Computed values

When BaSrTi2O6 (alloy, Pm-3m) is measured, the band gap is 3.46 eV (film, optical absorption edge). Calculations on BST 50/50 (space group I4mm, tetragonal) with HSE06 yield a computed energy band gap of 3.34 eV.

Calculations on ZrNiGe (space group P-62m, hexagonal) with HSE06 yield a computed energy band gap of 0.00 eV.